DFT results

When NbBi2SrO6 (space group R3) is calculated with SCAN, the near-Fermi-level density of states (DOS, window half-width ≈ 0.2 eV) is 0.257 states/eV per atom.
When Ga3Ni4Cd (space group R-3m) is calculated with r²SCAN-L, the near-Fermi-level density of states (DOS, window half-width ≈ 0.2 eV) is 0.433 states/eV per atom.
When CoNa2F6 (space group Fm-3m) is calculated with PBEsol, the near-Fermi-level density of states (DOS, window half-width ≈ 0.2 eV) is 0.750 states/eV per atom, the degree of spin polarisation around E_F is -100 % and the largest local spin magnetic moment μ_spin is 0.792 Bohr magnetons.
When WVHf2C4 (space group C2/m) is calculated with LDA, the near-Fermi-level density of states (DOS, window half-width ≈ 0.2 eV) is 0.374 states/eV per atom.
We ran HSE06 on Ni2RhAl5 (space group Imm2) and found that its near-Fermi-level density of states (DOS, window half-width ≈ 0.2 eV) is 0.201 states/eV per atom.
When Al2Pt2CoCrTi2 (space group Pmmm) is calculated with v2-sregTM, the near-Fermi-level density of states (DOS, window half-width ≈ 0.2 eV) is 0.327 states/eV per atom, the degree of spin polarisation around E_F is 83.31 % and the largest local spin magnetic moment μ_spin is 1.293 Bohr magnetons.
When Cr4W (space group I4/m) is calculated with PBEsol, the near-Fermi-level density of states (DOS, window half-width ≈ 0.2 eV) is 0.700 states/eV per atom.
When BiBaSeS (space group R3m) (on the lattice of CaBiSeS) is calculated with PBEsol, the near-Fermi-level density of states (DOS, window half-width ≈ 0.2 eV) is 0.516 states/eV per atom and the average v_F is 4.518 10⁵ m/s.
We ran HSE06 on NiCe (space group Cmcm) (+1% uniaxial strain along [010]) and found that its near-Fermi-level density of states (DOS, window half-width ≈ 0.2 eV) is 0.726 states/eV per atom and its average v_F is 2.898 10⁵ m/s.
When InPd4Mn2P (space group R-3m) is calculated with PBEsol, the near-Fermi-level density of states (DOS, window half-width ≈ 0.2 eV) is 0.498 states/eV per atom, the degree of spin polarisation around E_F is -8.99 %, the VRH shear modulus G is 36.37 GPa, the isotropic Young's modulus in the Voigt–Reuss–Hill (VRH) scheme is 101.1 GPa, the c11 is 217.9 GPa and the c12 is 139.7 GPa.
When InAl3PBi3 (space group Pmm2) is calculated with SCAN+rVV10, the near-Fermi-level density of states (DOS, window half-width ≈ 0.2 eV) is 0.033 states/eV per atom.
When YScNb3C4 (space group Cm) (+1.2% biaxial strain in the (001) plane) is calculated with HISS, the near-Fermi-level density of states (DOS, window half-width ≈ 0.2 eV) is 0.250 states/eV per atom.
We ran PBEsol on SnCd3Te4 (space group Pm-3m) (+2.25% shear strain between [110] and [001]) and found that its near-Fermi-level density of states (DOS, window half-width ≈ 0.2 eV) is 0.209 states/eV per atom, its strain energy E_s is 0.831 meV/atom and its shearing stress is 0.442 GPa.
We ran mBEEF on Hf2InP (space group P63/mmc) and found that its near-Fermi-level density of states (DOS, window half-width ≈ 0.2 eV) is 0.283 states/eV per atom.
When Mg3Pd4Hg2 (space group P-3m1) is calculated with vdW-DF-cx, the near-Fermi-level density of states (DOS, window half-width ≈ 0.2 eV) is 0.355 states/eV per atom.
We ran PBEsol on CdCo (space group P6/mmm) (spins parallel) and found that its near-Fermi-level density of states (DOS, window half-width ≈ 0.2 eV) is 0.792 states/eV per atom, its degree of spin polarisation around E_F is -54.53 % and its largest local spin magnetic moment μ_spin is 1.385 Bohr magnetons.
We ran HSE06 on Fe3Pt (space group P4/mmm) and found that its near-Fermi-level density of states (DOS, window half-width ≈ 0.2 eV) is 0.331 states/eV per atom, its degree of spin polarisation around E_F is -32.95 % and its largest local spin magnetic moment μ_spin is 3.280 Bohr magnetons. Measurements on Fe3Pt (Pm-3m) find an ordered moment of 2.7 μB (for Fe).
We ran rSCAN on WP2 (space group Cmc21) (+2.25% shear strain between [001] and [100]) and found that its near-Fermi-level density of states (DOS, window half-width ≈ 0.2 eV) is 0.167 states/eV per atom.
We ran BEEF-vdW on Mn3CdSe2Te2 (space group R3m) (at 2 GPa) (remark: not the ground state) and found that its near-Fermi-level density of states (DOS, window half-width ≈ 0.2 eV) is 0.354 states/eV per atom, its degree of spin polarisation around E_F is -75.56 % and its largest local spin magnetic moment μ_spin is 4.372 Bohr magnetons.
When ordered Zr0.5Ti0.5N (space group C2/m) (-4.5% uniaxial strain along [100]) is calculated with PBEsol, the near-Fermi-level density of states (DOS, window half-width ≈ 0.2 eV) is 0.368 states/eV per atom, the strain energy E_s is 25.18 meV/atom and the σ_uniaxial (tensile > 0) is -16.42 GPa.
We ran LDA on CuCo (space group Pm-3m) (at 10 GPa) and found that its near-Fermi-level density of states (DOS, window half-width ≈ 0.2 eV) is 0.827 states/eV per atom, its average v_F is 3.353 10⁵ m/s, its degree of spin polarisation around E_F is -72.28 % and its largest local spin magnetic moment μ_spin is 1.356 Bohr magnetons.
When In4NiPd (space group P4/mmm) is calculated with LDA, the near-Fermi-level density of states (DOS, window half-width ≈ 0.2 eV) is 0.447 states/eV per atom.
We ran PBEsol on Ge2HgS2Te (space group P-3m1) (at 1.5 GPa) and found that its near-Fermi-level density of states (DOS, window half-width ≈ 0.2 eV) is 0.182 states/eV per atom.
We ran LDA on Ta5Se4 (space group I4/m) and found that its near-Fermi-level density of states (DOS, window half-width ≈ 0.2 eV) is 0.470 states/eV per atom.
We ran PBEsol on AlPdMg2 (space group P4/mmm) and found that its near-Fermi-level density of states (DOS, window half-width ≈ 0.2 eV) is 0.346 states/eV per atom and its average v_F is 9.111 10⁵ m/s.
When Al3CoRh2 (space group P4/mmm) is calculated with LAK, the near-Fermi-level density of states (DOS, window half-width ≈ 0.2 eV) is 0.236 states/eV per atom, the degree of spin polarisation around E_F is 40.75 % and the largest local spin magnetic moment μ_spin is 0.881 Bohr magnetons.
When ZnCoTa2 (space group P4/mmm) is calculated with HSE06, the near-Fermi-level density of states (DOS, window half-width ≈ 0.2 eV) is 0.621 states/eV per atom, the average v_F is 4.705 10⁵ m/s, the VRH shear modulus G is 72.47 GPa, the isotropic Young's modulus in the Voigt–Reuss–Hill (VRH) scheme is 192.4 GPa, the c11 is 304.4 GPa and the c12 is 163.4 GPa.
When Pd2PtCo (space group I-4m2) is calculated with TM, the near-Fermi-level density of states (DOS, window half-width ≈ 0.2 eV) is 1.117 states/eV per atom, the average v_F is 3.039 10⁵ m/s, the degree of spin polarisation around E_F is -42.17 % and the largest local spin magnetic moment μ_spin is 2.123 Bohr magnetons.
We ran LDA on PbY2 (space group P4/nmm) (on the lattice of Y2Sb) (remark: doubtful: the average over energy may be far from the value at the Fermi level itself, and can even change the other way) and found that its near-Fermi-level density of states (DOS, window half-width ≈ 0.2 eV) is 0.635 states/eV per atom.
We ran r2SCAN on Mo4WSc (space group C2/m) (+1% uniaxial strain along [001]) and found that its near-Fermi-level density of states (DOS, window half-width ≈ 0.2 eV) is 0.649 states/eV per atom, its strain energy E_s is 1.517 meV/atom and its σ_uniaxial (tensile > 0) is 3.019 GPa.
We ran HSE06 on Ni4Pd4Fe (space group C2/m) (-2% biaxial strain in the (100) plane) and found that its near-Fermi-level density of states (DOS, window half-width ≈ 0.2 eV) is 0.313 states/eV per atom, its degree of spin polarisation around E_F is -50.94 % and its largest local spin magnetic moment μ_spin is 3.668 Bohr magnetons.
When orthorhombic WP is calculated with r2SCAN, the near-Fermi-level density of states (DOS, window half-width ≈ 0.2 eV) is 0.363 states/eV per atom, the VRH shear modulus G is 130.6 GPa, the isotropic Young's modulus in the Voigt–Reuss–Hill (VRH) scheme is 329.4 GPa, the isotropic Poisson ratio (VRH) is 0.261, the longitudinal wave velocity of the polycrystalline aggregate is 5.739 km/s and the v_t (polycrystal) is 3.264 km/s.